Calculated properties

tetragonal strontium hafnium oxide (space group I4/mcm) (+3% biaxial strain in the (001) plane) was studied in rMS-RPBEl, where its average volume per atom equals 14.6 Å3/atom. Within MACE-MPA-0 (machine-learned potential), ZnV2O6 (space group Amm2) is found to have an average volume per atom of 15.8 Å3/atom. In the lab, ZnV2O6 (C2) shows a volume of 11.07 Å³/atom (diffraction). Within OFR2, Lu3Sb2S (space group P-3m1) is found to have an average volume per atom of 24.3 Å3/atom. Ta2Nb3Bi (space group Amm2) was studied in DFT (r2SCAN), where its average volume per atom equals 19.0 Å3/atom. Within DFT (r2SCAN), Ni2MoW (space group Pm) is found to have an average volume per atom of 13.0 Å3/atom. Within r2SCAN+SOC, VW2C3 (space group Cm) is found to have an average volume per atom of 10.0 Å3/atom. Ni2Ta (space group P6/mmm) was studied in r2SCAN+rVV10, where its average volume per atom equals 12.8 Å3/atom. In experiments on Ni2Ta (I4/mmm), the volume is 13.11 Å³/atom (diffraction). Within PET-OMat-S (machine-learned potential), RuPdCaGe2 (space group I-4m2) is found to have an average volume per atom of 18.6 Å3/atom. Within DFT-PBEsol, CuPd2Ti (space group I4/mmm) is found to have an average volume per atom of 13.8 Å3/atom. Ga3CdBa (space group I-4m2) was studied in hybrid DFT (HSE06), where its average volume per atom equals 23.9 Å3/atom. Within DFT (r2SCAN), LiRb4I5 (space group R-3m) is found to have an average volume per atom of 45.5 Å3/atom. Within MACE-MPA-0 (machine-learned potential), Mg3CaO4 (space group Cmmm) is found to have an average volume per atom of 10.8 Å3/atom. Within PET-OMat-S (machine-learned potential), GaIn3As3Sb (space group Pm) (+0.75% uniaxial strain along [001]) is found to have an average volume per atom of 29.9 Å3/atom. Within MACE-MPA-0 (machine-learned potential), CaNbO3 (space group I4/mcm) is found to have an average volume per atom of 12.8 Å3/atom. Within hybrid DFT (HSE06), L11 CuPt (space group R-3m) (at 3 GPa) is found to have an average volume per atom of 13.5 Å3/atom. Within DFT (r2SCAN), Al5N2P2As (space group R3m) (-2% uniaxial strain along [1-100]) is found to have an average volume per atom of 16.4 Å3/atom. GaP (space group Cmc21) was studied in PET-OMAD-S (machine-learned potential), where its average volume per atom equals 20.1 Å3/atom. Experiment gives GaP (F-43m) a volume of 20.24 Å³/atom (diffraction). AgLaSi (space group I41md) (-1.2% biaxial strain in the (001) plane) was studied in hybrid DFT (HSE06), where its average volume per atom equals 23.5 Å3/atom. KNaYScTe4 (space group P2/m) was studied in PBEsol+D3(BJ)-ATM, where its average volume per atom equals 29.9 Å3/atom. TaHf2C3 (space group P-3m1) was studied in DFT (r2SCAN), where its average volume per atom equals 12.0 Å3/atom. Within PET-MAD-S 1.6 (machine-learned potential), Al6P2As3Sb (space group P3m1) is found to have an average volume per atom of 23.1 Å3/atom. Within MACE-MPA-0 (machine-learned potential), AuAlS2 (space group P42/m) is found to have an average volume per atom of 27.9 Å3/atom. BaScLiSSe2 (space group Cmcm) (+2% biaxial strain in the (100) plane) was studied in r2SCAN+D3(BJ)-ATM, where its average volume per atom equals 23.8 Å3/atom. CaCdGe (space group P4/nmm) was studied in DFT-PBEsol, where its average volume per atom equals 23.0 Å3/atom. BiInRb2IBr5 (space group P1) was studied in PET-OMat-S (machine-learned potential), where its average volume per atom equals 43.4 Å3/atom. Within optB88-vdW, Nb2Hf2CN (space group Cmmm) is found to have an average volume per atom of 14.9 Å3/atom. ZrLiNaF6 (space group P312) was studied in DFT-PBEsol, where its average volume per atom equals 13.5 Å3/atom. Ga2BP3 (space group I-4m2) was studied in DFT-PBEsol, where its average volume per atom equals 17.0 Å3/atom. Within DFT (r2SCAN), Heusler SnPd2Hf (-0.8% biaxial strain in the (001) plane) is found to have an average volume per atom of 17.7 Å3/atom. Within vdW-DF, Li2Cs2SeTe (space group P4mm) is found to have an average volume per atom of 33.9 Å3/atom. Sc3InO6 (space group R-3) was studied in r2SCAN+D3(BJ), where its average volume per atom equals 12.2 Å3/atom. Within rigid-ion Morse (force field), GeSiO4 (space group I41md) (-2% uniaxial strain along [110]) is found to have an average volume per atom of 8.8 Å3/atom.